Calculated properties

MgLaLuSiO6 [R3, No. 146] by r2SCAN (remark: without LO-TO splitting) => top zone-centre optical mode 764 1/cm
Be3CdZn3S7 [R3m, No. 160] by PET-OMAD-S (machine-learned potential) (remark: without LO-TO splitting) => top zone-centre optical mode 625 1/cm
RbRhTe2 [R-3m, No. 166] by r2SCAN (remark: without LO-TO splitting) => top zone-centre optical mode 193 1/cm
SiGe [P-6m2, No. 187] by PBEsol (remark: without LO-TO splitting) => top zone-centre optical mode 461 1/cm [measured: Si0.5Ge0.5 (diamond-type random alloy, Fd-3m): highest zone-centre phonon 490 cm⁻¹ (film, 300 K, Raman scattering)]
ScCo2Zr [Fm-3m, No. 225] by r2SCAN (remark: without LO-TO splitting) => top zone-centre optical mode 256 1/cm
NaHgSbSe4 [I-4, No. 82], constrained to the NaHgSbS4 lattice by HSE06 (remark: without LO-TO splitting) => top zone-centre optical mode 270 1/cm
ZnO [F-43m] by PET-OMAD-S (machine-learned potential) (remark: without LO-TO splitting) => top zone-centre optical mode 380 1/cm [measured: ZnO (P63mc): highest zone-centre phonon 552 cm⁻¹ (the silent B1 mode, at 10 K, by inelastic neutron scattering, on a single crystal)]
Ga5AlN6 [P3m1] by PBEsol (remark: without LO-TO splitting) => top zone-centre optical mode 777 1/cm
titanite-type CaSi2O5 [C2/c, No. 15] by r2SCAN+D3(BJ)-ATM (remark: without LO-TO splitting) => top zone-centre optical mode 1032 1/cm
NbRhCu4 [F-43m, No. 216] by PBEsol (remark: without LO-TO splitting) => top zone-centre optical mode 396 1/cm
PbZn4Se5 [Imm2, No. 44] by r2SCAN (remark: without LO-TO splitting) => top zone-centre optical mode 221 1/cm
C2I4S2 [P21/c, No. 14] by PET-MAD-S 1.6+D3(BJ) (machine-learned potential) (remark: without LO-TO splitting) => top zone-centre optical mode 777 1/cm
AgGaCl3Br [P1, No. 1], +1% [100] uniaxial strain by HSE06 (remark: without LO-TO splitting) => top zone-centre optical mode 360 1/cm
L12 Pt3Ag [Pm-3m, No. 221] by AM05 (remark: without LO-TO splitting) => top zone-centre optical mode 208 1/cm
LuPd4In [F-43m, No. 216], constrained to the LuCu4In lattice by HSE06 (remark: without LO-TO splitting) => top zone-centre optical mode 385 1/cm
N [P63/mmc, No. 194], P = 0.5 GPa by rev-vdW-DF2 (remark: without LO-TO splitting) => top zone-centre optical mode 2344 1/cm [measured: N2 (Pa-3) at ambient pressure: highest zone-centre phonon 2328 cm⁻¹ (Raman)]